Calculated properties

Compound & Symmetry & System & Functional & Remark & net magnetization [μB per atom] & measured \\
\hline
PbV2F8 & I4/mmm & - & PBE+U & - & 0.4 & - \\
intermetallic V$_3$Mn$_3$Sn$_2$ & #187 & +1.6% isotropic strain within the (0001) plane & PBEsol & - & 0.3 & - \\
1T-CrTe$_2$ & #164 & lattice parameters set to RhTe$_2$ values & PBE & - & 0.9 & unstrained CrTe2 (P-3m1): saturation moment per atom = 0.7 μB (magnetisation) \\
Ruddlesden–Popper Sr$_3$Co$_2$O$_5$Cl$_2$ & - & -0.75% axial strain in the [110] direction & PBE+D3(BJ) & doubtful & 0.2 & - \\